Calculated properties

We ran PET-OMat-S (machine-learned potential) on ordered NbAs<sub>0.375</sub>P<sub>0.625</sub> [No. 8] ((001)-plane biaxial strain: +3%) and found that its V/N is 17.4 Å3/atom.

When NdPt<sub>3</sub> [No. 221] is calculated with PET-OMat-S (machine-learned potential), the V/N is 18.5 Å3/atom. As measured, NdPt3 (Pm-3m) has a volume of 16.72 Å³/atom (diffraction).

When VPt<sub>3</sub> [No. 221] is calculated with PET-OMat-S (machine-learned potential), the V/N is 15.0 Å3/atom. In experiments on it, the volume is 14.49 Å³/atom (diffraction).

When Pd5SiSn [R3m] (at 4 GPa) is calculated with GGA-PBE, the V/N is 15.9 Å3/atom.

When NiCuAl2 [P4/mmm] is calculated with GGA-PBEsol, the V/N is 12.3 Å3/atom.

When C14 NbFe<sub>2</sub> ((0001)-plane biaxial strain: -1%) is calculated with PET-OMat-S (machine-learned potential), the V/N is 12.9 Å3/atom.

We ran GGA-PBE on ordered Sc<sub>0.6</sub>In<sub>0.4</sub>N [No. 12] (-2.25% uniaxial strain parallel to [001]) and found that its V/N is 11.9 Å3/atom.

We ran MACE-MPA-0 (machine-learned potential) on ScNiO<sub>3</sub> [No. 99] (remark: doubtful: it relaxed to a cell whose proportions differ from the given one's by over 8%) and found that its V/N is 11.9 Å3/atom.

When AuNiSe<sub>2</sub> [No. 38] (external pressure of 3 GPa) is calculated with SevenNet-0 (machine-learned potential), the V/N is 21.2 Å3/atom.

We ran PET-OMat-S+D3(BJ) (machine-learned potential) on ordered Cd<sub>0.5</sub>Zn<sub>0.5</sub>O [No. 156] (external pressure of 5 GPa) and found that its V/N is 13.7 Å3/atom.

We ran GGA-PBE on Ga<sub>3</sub>P<sub>2</sub>As [No. 9] and found that its V/N is 22.1 Å3/atom.

We ran GGA-PBE on Nd4Ni13B4 [Cmmm] and found that its V/N is 14.0 Å3/atom.

When FeSi2 [Fmmm] is calculated with PET-OMat-S (machine-learned potential), the V/N is 12.4 Å3/atom. Experiment gives FeSi2 (P4/mmm) a volume of 12.47 Å³/atom (diffraction).

When TaSbS5 [I4mm] is calculated with SevenNet-l3i5 (machine-learned potential), the V/N is 37.7 Å3/atom.

When Tm<sub>2</sub>RuCo<sub>2</sub>Si<sub>5</sub> [No. 72] is calculated with GGA-PBE, the V/N is 15.1 Å3/atom.

We ran GGA-PBE on ordered Li<sub>3</sub>P<sub>0.5</sub>As<sub>0.5</sub> [No. 187] and found that its V/N is 15.5 Å3/atom.

When PdNi [No. 166] is calculated with MEAM (force field), the V/N is 13.2 Å3/atom.

When defect chalcopyrite CdIn<sub>2</sub>Te<sub>4</sub> is calculated with MACE-MPA-0 (machine-learned potential), the V/N is 37.1 Å3/atom. As measured, CdIn2Te4 (I-4) has a volume of 34.10 Å³/atom (diffraction).

When PAsO<sub>4</sub> [No. 62] is calculated with r²SCAN+rVV10, the V/N is 12.4 Å3/atom. As measured, it has a volume of 12.71 Å³/atom (diffraction).

When TaRuO<sub>4</sub> [No. 65] is calculated with GGA-PBE, the V/N is 11.5 Å3/atom.

When GeSiO4 [I41md] (-0.5% biaxial strain in the (001) plane) is calculated with rigid-ion Morse (force field), the V/N is 8.8 Å3/atom.

We ran GGA-PBEsol on YScIn<sub>2</sub>N<sub>4</sub> [No. 166] and found that its V/N is 12.6 Å3/atom.

When rock salt MgSe is calculated with PET-OMat-S+D3(BJ) (machine-learned potential), the V/N is 20.0 Å3/atom.

When Hf<sub>2</sub>Ti<sub>2</sub>CN<sub>3</sub> [No. 8] is calculated with PET-MAD-S 1.6 (machine-learned potential), the V/N is 10.8 Å3/atom.